Calculated properties

| Crystal | Symmetry | System | Method | Remark | Result | experiment |
|---|---|---|---|---|---|---|
| monoclinic HfS₃ | P2₁/m | Zn_S defect (site 2 of 3), 1 in 24 | HSE06+D3(BJ) | - | calculated maximum bandgap in the neighbourhood of the Fermi energy 0.760 eV; calculated HOMO-LUMO gap 0.707 eV | undoped HfS3 (ZrSe3 type, P21/m): optical gap = 2.8 eV (optical absorption) |
| trigonal ordered Rb₀.₅K₀.₅PbAs | P3m1 | Sr_Rb defect, 1 in 4 | hybrid DFT (HSE06) | - | calculated maximum bandgap in the neighbourhood of the Fermi energy 0.563 eV; calculated HOMO-LUMO gap 0.000 eV | - |
| cubic In₇Ir₃ | Im-3m | - | HSEsol | - | calculated maximum bandgap in the neighbourhood of the Fermi energy 0.291 eV; calculated HOMO-LUMO gap 0.291 eV | - |
| cubic AlHfLiPt | F-43m | Cd_Al defect, 1 in 8 | optB88-vdW | doubtful: the moment doesn't fit the electron count, so bands are partly filled on this k-mesh | calculated maximum bandgap in the neighbourhood of the Fermi energy 1.289 eV; calculated HOMO-LUMO gap 0.000 eV | - |
| monoclinic AlAs₇Ga₆ | C2 | - | hybrid DFT (HSE06) | - | calculated maximum bandgap in the neighbourhood of the Fermi energy 1.568 eV; calculated HOMO-LUMO gap 1.568 eV | - |
| skippenite (Bi2Se2Te) | R-3m | Cl substituting for Te, 25% Cl | HSE06+D3(BJ) | - | calculated maximum bandgap in the neighbourhood of the Fermi energy 0.605 eV; calculated HOMO-LUMO gap 0.000 eV | undoped Bi2Se2Te (alloy, R-3m): band gap = 0.25 eV (ARPES at 10-80 K) |
| FePSe | P21/c | - | r²SCAN+rVV10 | - | calculated maximum bandgap in the neighbourhood of the Fermi energy 0.287 eV | - |
| BaCa2MgSi2O8 | P-3 | Fe substituting for Si, 1 in 6 | DD-RSH-CAM | doubtful: the run may have ended in a false, metastable or unconverged electronic or spin state | calculated maximum bandgap in the neighbourhood of the Fermi energy 6.327 eV; calculated HOMO-LUMO gap 0.000 eV; largest single-site spin moment (m_max) 3.910 μ_B | - |
| Zn3S2Se | P31m | Sb substituting for Zn (next to 4 S), 16.7% Sb | hybrid DFT (HSE06) | doubtful: the cells may differ in a second way, such as a distortion that only some of them made, so their differences needn't come from the stated change | calculated maximum bandgap in the neighbourhood of the Fermi energy 1.201 eV | - |
| tetragonal GeO₈Zr₃ | I-42m | Li_Zr defect (8-fold site), 1 in 6 | sX-LDA | - | calculated maximum bandgap in the neighbourhood of the Fermi energy 2.704 eV; calculated HOMO-LUMO gap 0.112 eV; total spin moment per cell 3 μ_B; largest single-site spin moment (m_max) 0.758 μ_B | - |
| orthorhombic La₂O₅Sn | Pbam | Ga_Sn defect, 1 in 4 | DD-PBE0 | - | calculated maximum bandgap in the neighbourhood of the Fermi energy 2.949 eV; calculated HOMO-LUMO gap 0.000 eV; total spin moment per cell 1 μ_B; largest single-site spin moment (m_max) 0.224 μ_B | - |
| tetragonal O₅PTa | P4/nmm | - | hybrid DFT (HSE06) | - | calculated maximum bandgap in the neighbourhood of the Fermi energy 5.534 eV; calculated HOMO-LUMO gap 5.534 eV | - |
| Cd4SiSe6 | Cc | P substituting for Se (site 2 of 6), 1 in 24 | DFT (LDA) | - | calculated maximum bandgap in the neighbourhood of the Fermi energy 0.416 eV; calculated HOMO-LUMO gap 0.000 eV | undoped Cd4SiSe6 (monoclinic, Cc): band gap = 1.95 eV |
| triclinic PbTe₄Y₂ | P-1 | Hᵢ⁰ defect, 35-atom cell | hybrid DFT (HSE06) | - | calculated maximum bandgap in the neighbourhood of the Fermi energy 1.155 eV; calculated HOMO-LUMO gap 0.000 eV | - |
| rhombohedral Ag₃CuO₂ | R-3m | S_O defect, 1 in 8 | hybrid DFT (HSE06) | - | calculated maximum bandgap in the neighbourhood of the Fermi energy 1.410 eV; calculated HOMO-LUMO gap 1.410 eV | - |
| monoclinic As₂BaO₆ | C2/c | Sb_As defect (6-fold site), 1 in 8 | HSEsol | - | calculated maximum bandgap in the neighbourhood of the Fermi energy 5.099 eV; calculated HOMO-LUMO gap 5.099 eV | - |
| 6H-SZn | - | Va_Zn⁰ defect (site 2 of 3), 36-atom cell | hybrid DFT (HSE06) | doubtful: the moment doesn't fit the electron count, so bands are partly filled on this k-mesh | calculated maximum bandgap in the neighbourhood of the Fermi energy 2.843 eV; calculated HOMO-LUMO gap 0.000 eV; total spin moment per cell 0.998 μ_B; largest single-site spin moment (m_max) 0.317 μ_B | undoped SZn (6H, P63mc): band gap = 3.84 eV |
| NiAs-type BaO | - | - | DFT (r2SCAN) | - | calculated maximum bandgap in the neighbourhood of the Fermi energy 2.897 eV; calculated HOMO-LUMO gap 2.897 eV | BaO (Fm-3m): band gap = 4.2 eV (single crystal) |
| triclinic Se₃Tl₂ | P-1 | - | DFT-PBEsol | - | calculated maximum bandgap in the neighbourhood of the Fermi energy 0.490 eV; calculated HOMO-LUMO gap 0.490 eV | - |
| wolframite-type MgO₄W | - | Lu_W defect, 1 in 8 | DFT (LDA) | - | calculated maximum bandgap in the neighbourhood of the Fermi energy 2.730 eV; calculated HOMO-LUMO gap 0.056 eV | MgO4W (P2/c): optical gap = 4.17 eV (at an unstated temperature, by ultraviolet–visible spectroscopy, on a sample made by solid-state reaction) |
| triclinic BeCd₃Te₆Zn₂ | P1 | Liᵢ⁰ defect, 24-atom cell | optB86b-vdW | - | calculated maximum bandgap in the neighbourhood of the Fermi energy 1.050 eV; calculated HOMO-LUMO gap 0.000 eV | - |
| Sr3V2O8 | R-3m | Rh substituting for Sr (10-fold site), 1 in 6 | DSH | - | calculated maximum bandgap in the neighbourhood of the Fermi energy 4.970 eV; calculated HOMO-LUMO gap 4.970 eV; total spin moment per cell 3 μ_B | undoped Sr3V2O8 (R-3m): band gap = 3.45 eV (powder, 295 K, UV-visible diffuse reflectance) |
| orthorhombic Ba₄GaO₈Ta | Cmmm | Rb_Ba defect (site 1 of 2), 25% Rb | hybrid DFT (HSE06) | - | calculated maximum bandgap in the neighbourhood of the Fermi energy 3.225 eV; calculated HOMO-LUMO gap 1.241 eV; total spin moment per cell 1 μ_B; largest single-site spin moment (m_max) 0.845 μ_B | - |
| Pb3SnS4 | Amm2 | neutral S-on-Pb antisite (site 1 of 2), 24-atom cell | rev-vdW-DF2 | - | calculated maximum bandgap in the neighbourhood of the Fermi energy 0.266 eV; calculated HOMO-LUMO gap 0.000 eV | - |